Simulation summary

NbPt7 [C2/m]
functional: DFT (r2SCAN)
lattice parameter a: 8.900 angstrom
cell length b: 3.916 angstrom
lattice constant c: 7.957 angstrom

Ti5MoC6 [C2/m]
functional: DFT (r2SCAN)
lattice parameter a: 5.302 angstrom
cell length b: 9.188 angstrom
lattice constant c: 5.303 angstrom
volumetric mass density: 5.554 g/cc
nearest-neighbor distance averaged over all atoms: 2.158 angstrom
cell angle beta (conventional cell): 109.4 °

Ca2MnGaO5 [Cm]
functional: DFT (r2SCAN)
lattice parameter a: 7.685 angstrom
cell length b: 14.88 angstrom
lattice constant c: 5.314 angstrom

Al2AsSb [Cm], Ge-on-Sb substitution (GeSb) (site 2 of 3), 1 of 8 replaced
functional: DFT (r2SCAN)
lattice parameter a: 7.774 angstrom
cell length b: 25.23 angstrom
lattice constant c: 3.808 angstrom
average distance from the dopant site to its 6 nearest neighbors: 2.619 angstrom
change in average atomic volume: -1.692 %

Cd5Zn3S6Te2 [R3m]
functional: DFT (r2SCAN)
lattice parameter a: 4.125 angstrom
lattice constant c: 82.38 angstrom

Y2Cu4GaAl3 [C222], Zn-on-Al substitution (ZnAl) (4-fold site), 1 of 9 replaced
functional: DFT (r2SCAN)
lattice parameter a: 5.807 angstrom
cell length b: 5.851 angstrom
lattice constant c: 9.997 angstrom
average distance from the dopant site to its 4 nearest neighbors: 2.450 angstrom
change in average atomic volume: -0.137 %

Mg2CdTe3 [Cc], Bi-on-Te substitution (BiTe) (site 1 of 3), 1 of 18 replaced
functional: DFT (r2SCAN)
lattice parameter a: 7.918 angstrom
cell length b: 13.83 angstrom
lattice constant c: 8.000 angstrom
average distance from the dopant site to its 4 nearest neighbors: 2.898 angstrom
change in average atomic volume: 0.591 %

magnesium selenate [I-4], vanadium-on-Se substitution, 1 of 8 replaced
functional: DFT (r2SCAN)
lattice parameter a: 5.386 angstrom
lattice constant c: 7.845 angstrom
average distance from the dopant site to its 4 nearest neighbors: 1.700 angstrom
change in average atomic volume: 2.449 %

ThTlTe2Br [P2_1/m]
functional: DFT (r2SCAN)
lattice parameter a: 9.592 angstrom
cell length b: 4.527 angstrom
lattice constant c: 9.639 angstrom
volumetric mass density: 6.344 g/cc
nearest-neighbor distance averaged over all atoms: 3.059 angstrom
cell angle beta (conventional cell): 105.2 °

RaCd2Sb2 [P-3m1], In-on-Cd substitution (InCd), 1 of 12 replaced
functional: DFT (r2SCAN)
lattice parameter a: 4.894 angstrom
lattice constant c: 8.290 angstrom
average distance from the dopant site to its 4 nearest neighbors: 2.944 angstrom
change in average atomic volume: 0.963 %

SrMg6Ge2 [P4/mmm], Zn substituting for Ge, 1 in 8
functional: DFT (r2SCAN)
lattice parameter a: 4.467 angstrom
lattice constant c: 10.41 angstrom
average distance from the dopant site to its 5 nearest neighbors: 2.716 angstrom
change in average atomic volume: 0.045 %

K2HgTe2 [Ibam], Se substituting for Te, 1 in 12
functional: hybrid DFT (HSE06)
lattice parameter a: 7.379 angstrom
cell length b: 14.18 angstrom
lattice constant c: 7.422 angstrom
average distance from the dopant site to its 2 nearest neighbors: 2.723 angstrom
change in average atomic volume: -1.280 %

YFe2Ge2 [I4/mmm], As substituting for Ge, 25% As
functional: DFT (PBEsol)
lattice parameter a: 3.967 angstrom
lattice constant c: 9.780 angstrom
average distance from the dopant site to its 5 nearest neighbors: 2.339 angstrom
change in average atomic volume: -0.499 %

LuTaO4 [P21/c], Zr substituting for Ta, 1 in 8
functional: DFT (r2SCAN)
lattice parameter a: 7.499 angstrom
cell length b: 5.232 angstrom
lattice constant c: 7.491 angstrom
average distance from the dopant site to its 6 nearest neighbors: 2.092 angstrom
change in average atomic volume: 0.227 %

α-plumbic oxide [Pbcn]
functional: DFT (r2SCAN)
lattice parameter a: 5.057 angstrom
cell length b: 5.957 angstrom
lattice constant c: 5.489 angstrom
volumetric mass density: 9.609 g/cc
nearest-neighbor distance averaged over all atoms: 2.140 angstrom
average distance between Pb and its 6 nearest neighbours: 2.187 angstrom
observed: a = 4.948, b = 5.951, c = 5.497 Å (diffraction, on the paper's own axes), density 9.87 g/cm³ (scrutinyite)

zircon-type LuVO4 [I41/amd]
functional: hybrid DFT (HSE06)
lattice parameter a: 7.036 angstrom
lattice constant c: 6.210 angstrom
observed: a = 7.026, c = 6.231 Å (zircon)

L12 Ni3Ge, Mo-on-Ge substitution (MoGe), 1 of 8 replaced
functional: DFT (r2SCAN)
lattice parameter a: 3.541 angstrom
average distance from the dopant site to its 12 nearest neighbors: 2.499 angstrom
change in average atomic volume: 0.696 %

Nb4WMo5 [P4/mmm]
functional: DFT (r2SCAN)
lattice parameter a: 3.205 angstrom
lattice constant c: 16.07 angstrom

MnAl [Pm-3m], Ti substituting for Mn, 1 in 16
functional: DFT (r2SCAN)
lattice parameter a: 3.046 angstrom
average distance from the dopant site to its 8 nearest neighbors: 2.678 angstrom
change in average atomic volume: 1.463 %

silver tetrathioarsenate [Pmn2_1], Ga-on-As substitution (GaAs), 1 of 4 replaced
functional: DFT (r2SCAN)
lattice parameter a: 7.794 angstrom
cell length b: 6.945 angstrom
lattice constant c: 6.655 angstrom
average distance from the dopant site to its 4 nearest neighbors: 2.269 angstrom
change in average atomic volume: -0.419 %

PrSn3, slab cut parallel to the (111) plane, slab thickness of about 8 Å
functional: DFT (PBEsol)
lattice parameter a: 6.575 angstrom
nearest-neighbor distance averaged over all atoms: 3.222 angstrom
distance between the outermost atomic planes: 5.530 angstrom

Ba2MgZn3Si4 [P-4m2], Pb-on-Si substitution (PbSi) (site 1 of 3), Pb doping level: 12.5%
functional: DFT (r2SCAN)
lattice parameter a: 4.529 angstrom
lattice constant c: 10.83 angstrom
average distance from the dopant site to its 4 nearest neighbors: 2.818 angstrom
change in average atomic volume: 3.976 %

TiTa5W6 [C2/m]
functional: DFT (r2SCAN)
lattice parameter a: 7.880 angstrom
cell length b: 13.65 angstrom
lattice constant c: 4.553 angstrom

Hf3Zn2 [P4/mmm]
functional: DFT (r2SCAN)
lattice parameter a: 3.252 angstrom
lattice constant c: 17.63 angstrom
volumetric mass density: 11.87 g/cc
nearest-neighbor distance averaged over all atoms: 2.873 angstrom
smallest interatomic separation: 2.835 angstrom